First-principles data

MoP in P63/mmc; SevenNet-0 (machine-learned potential); mean atomic volume: 14.7 A^3/atom [experiment: MoP (P-6m2): volume 14.35 Å³/atom (diffraction)]
W3Ge2Si4 in C2/m; PET-MAD-S 1.6 (machine-learned potential); mean atomic volume: 13.9 A^3/atom
Zn3Hg3Se3TeS2 in P31m, No. 157; Stillinger-Weber (force field); mean atomic volume: 25.2 A^3/atom
Na2LiAg2F5 in Imm2; vdW-DF; mean atomic volume: 14.2 A^3/atom
CoFe2Mn in P3m1, No. 156; PET-OMat-S (machine-learned potential); mean atomic volume: 10.3 A^3/atom
Li2TiZr in Imma, No. 74; PBEsol; mean atomic volume: 19.6 A^3/atom
fergusonite NbYO4; PBEsol; mean atomic volume: 12.1 A^3/atom [experiment: volume 12.22 Å³/atom (diffraction)]
Ge2BiSbTe5 in Cm; PBEsol; mean atomic volume: 30.6 A^3/atom
GaHf2 in I4/mcm, No. 140; PBEsol; mean atomic volume: 19.1 A^3/atom [experiment: volume 19.74 Å³/atom (diffraction)]
tetragonal ZrOS; r2SCAN; mean atomic volume: 13.8 A^3/atom [experiment: ZrOS (P213): volume 15.40 Å³/atom (diffraction)]
Ta3Nb3P4N2 in P1; PBEsol; mean atomic volume: 14.0 A^3/atom
K3SbS4 in Cmc21; PBE; mean atomic volume: 30.6 A^3/atom [experiment: volume 29.12 Å³/atom (diffraction)]
CuHf in Pm-3m, No. 221; PET-MAD-S 1.6 (machine-learned potential); mean atomic volume: 16.7 A^3/atom
YSc2InN4 in I-4m2; PBE; mean atomic volume: 12.7 A^3/atom
rock-salt GaN in Fm-3m, No. 225; revPBE+D3(BJ); mean atomic volume: 9.5 A^3/atom [experiment: GaN (P63mc): volume 11.52 Å³/atom (diffraction)]
Hf2TiZrS8 in P2/m; PBE+D3(BJ); mean atomic volume: 20.8 A^3/atom
rock-salt PbSe; PBEsol; mean atomic volume: 28.3 A^3/atom [experiment: volume 28.45 Å³/atom (120 K, diffraction)]
Na2BrCl in P4/mmm, No. 123; PBE; mean atomic volume: 25.3 A^3/atom
Pd3Ir2 in Immm, No. 71; PBEsol; mean atomic volume: 14.3 A^3/atom
W2CdMgO8 in P2, No. 3; MACE-MPA-0 (machine-learned potential); mean atomic volume: 12.5 A^3/atom
FeLiSSe in P3m1, No. 156; PBE; mean atomic volume: 18.7 A^3/atom
Pt10SrBa in P6/mmm, No. 191; MACE-MPA-0 (machine-learned potential); mean atomic volume: 19.6 A^3/atom
CuIn2PS2 in I-4m2; PBEsol; mean atomic volume: 22.3 A^3/atom
Pt4TeSSe6 in Pm, No. 6; LDA; mean atomic volume: 20.2 A^3/atom